Mg3Pd2Cu (P4/mmm)
functional: LDA
theoretical E_gap: 0.00 eV

MgTa₂O₆ (C2/m)
functional: GGA-PBEsol
incompressibility: 117 GPa
observed: MgTa2O6 (P42/mnm): bulk modulus 205.8 GPa (powder, high-pressure synchrotron X-ray diffraction)

Ga₂AlNP₂ (Imm2)
functional: GGA-PBEsol
remark: without LO-TO splitting
maximum zone-center phonon frequency (no LO-TO splitting): 526 cm-1

K₂HSCl (P2₁/m), in the unit cell of K₂HSBr
functional: GGA-PBEsol
static relative permittivity: 7.3